Simulation summary

vdW-DF3-opt2 predicts that Al5Rh3Pt2 (P4/mmm, tetragonal) (remark: doubtful: it includes the strain energy of another functional's geometry) has a heat of formation of -1.00 eV atom⁻¹.

PBEsol gives BeMg4S3Te2 (R3m) (remark: without LO-TO splitting) a highest optical phonon frequency at Γ of 507 1/cm.

LAK predicts that AlZnPt2Sr (I-4m2, tetragonal) has a mean atomic volume of 20.5 Å3/atom.

r2SCAN predicts that HgSnSrO2I2 (Cm, monoclinic) has a theoretical density of 6.343 g/cm³, an average nearest-neighbor distance of 2.509 angstrom, a unit cell dimension a of 12.16 angstrom, a b-axis lattice constant of 4.120 angstrom, a lattice parameter c of 8.662 angstrom and a conventional-cell β of 123.3 °.

PBEsol predicts that NiRu2 (I4/mmm, tetragonal) (on the lattice of Ru2Pt) has a DOS within ~0.2 eV of E_F of 1.283 states/eV per atom, a Fermi-surface average of v_F of 3.654 10⁵ m/s, a direction-averaged Drude plasma frequency of 6.514 eV, a ħω_p,ab of 7.018 eV, a ħω_p,c of 5.364 eV and an orientation-averaged ρλ product of 5.525 10⁻¹⁶ Ω m².

RS-DDH predicts that ordered PbGeS0.5Te1.5 (R3m, rhombohedral) (+3.6% biaxial strain in the (0001) plane, other dimensions held) has a calculated E_gap of 1.20 eV.

mBEEF gives RuTaO4 (Cmmm, orthorhombic) a heat of formation of -2.11 eV atom⁻¹.

PET-MAD-S 1.6+D3(BJ) (machine-learned potential) gives ZrSn3S7Se (P3m1) (+3.38% shear strain between [11-20] and [1-100]) a strain energy of 3.764 meV atom⁻¹ and a shearing stress (τ) of 1.528 GPa.

PET-OMAD-S (machine-learned potential) predicts that rhombohedral perovskite AlLaO3 (+1.6% uniaxial strain along [0001], other dimensions held) has a strain energy of 3.525 meV atom⁻¹ and an applied uniaxial stress (σ > 0 for tension) of 5.964 GPa.

RS-DDH predicts that rock-salt BaTe (+1.5% biaxial strain in the (001) plane, other dimensions held) has a calculated E_gap of 2.62 eV.

mBEEF gives TlBa2SbO6 (I4/m, tetragonal) (at 4 GPa) a mean atomic volume of 14.6 Å3/atom.

PBEsol predicts that Pt3NiCo5 (P31m, trigonal) has a bulk modulus K of 250 GPa.

PBEsol+D3(BJ) gives GaAgRbF6 (C2, monoclinic) a calculated E_gap of 0.00 eV.

HSE06 predicts that ordered Hg0.4Cd0.6S0.8Se0.2 (R3m, rhombohedral) (+3% biaxial strain in the (0001) plane, other dimensions held) has a calculated E_gap of 0.70 eV.

PBEsol+DMFT gives TiW4C5 (P-6m2, hexagonal) a largest paramagnetic-state d-shell local moment at long times of 0.218 μB, a largest equal-time local magnetic moment of any d shell of 1.536 μB and a m*/m_band of 1.114.

HSE06 gives ordered Cs0.5Na0.5MgSb (P4mm, tetragonal) a calculated E_g (direct) of 1.477 eV.

mBEEF gives AlPdNb (P63/mmc, hexagonal) a DOS within ~0.2 eV of E_F of 0.658 states/eV per atom.

PET-OMAD-S (machine-learned potential) gives AlB2N3 (P-4m2, tetragonal) (+0.5% biaxial strain in the (001) plane) a strain energy of 0.665 meV atom⁻¹ and an average in-plane normal stress (+ tensile, − compressive) of 2.926 GPa.

r2SCAN gives ZrSrAs2O8 (C2/m, monoclinic) a unit cell dimension a of 8.453 angstrom, a b-axis lattice constant of 5.604 angstrom, a lattice parameter c of 7.601 angstrom, a theoretical density of 4.215 g/cm³, an average nearest-neighbor distance of 1.782 angstrom and a conventional-cell β of 92.16 °.

PBEsol gives ordered Cd0.5Mg0.5S0.5Se0.5 (Pmn21, orthorhombic) a frequency of the highest optical mode at Γ in the computed cell of 338.7 1/cm.

PBEsol predicts that CsBeBrCl2 (Cc) (-1.2% uniaxial strain along [100]) has a strain energy of 0.244 meV atom⁻¹ and an applied uniaxial stress (σ > 0 for tension) of -0.213 GPa.

SevenNet-l3i5 (machine-learned potential) gives ordered In0.75Ga0.25P0.25Sb0.75 (Pm, monoclinic) a mean atomic volume of 32.3 Å3/atom.

When PbSe0.5Te0.5 (alloy, Fm-3m) is measured, the band gap is 0.3 eV (300 K, optical gap). r2SCAN predicts that ordered PbSe0.5Te0.5 (I-42d, tetragonal) has a calculated E_gap of 0.76 eV.

r2SCAN gives Ca2HfZrSbP3 (Pm) (-1% biaxial strain in the (001) plane) a maximum first-shell Hf–neighbour separation r_max of 2.875 angstrom and a lattice strain perpendicular to the (001) planes of 0.784 %.

PBEsol+DMFT predicts that Ga2Fe2Rh3Co (Fmmm, orthorhombic) has a largest paramagnetic-state d-shell local moment at long times of 2.802 μB and a largest equal-time local magnetic moment of any d shell of 2.960 μB.

PBEsol gives Ga2BAlN3P (Pm, monoclinic) a mean atomic volume of 11.4 Å3/atom.

PBEsol predicts that Cu2Si (Fm-3m, cubic) (on the lattice of Cu2Ge) has a lowest optical phonon frequency at Γ (imaginary shown as negative) of 139.6 1/cm.

PET-OMat-S (machine-learned potential) gives In2Ga2PSbN2 (Pm) a θ_D from elastic constants of 317.8 K.

Stillinger-Weber (force field) predicts that ordered Hg0.125Zn0.875S (P3m1, trigonal) has a mean atomic volume of 20.4 Å3/atom.

PBEsol gives Cu2W (P6/mmm, hexagonal) (on the lattice of TiCu2) an intrinsic resistivity at 300 K of 26.0 μΩ·cm.

Experimentally, unstrained LuLaO3 (perovskite, Pnma) has a static permittivity of 22 (single crystal). PBEsol predicts that LuLaO3 (Pnma, orthorhombic) (+2% uniaxial strain along [100], other dimensions held) has an ε_s of 38.0.

r2SCAN+rVV10 gives ScGeSbTe4 (R3m) (+1.5% biaxial strain in the (0001) plane) a lattice strain perpendicular to the (0001) planes of -1.487 %.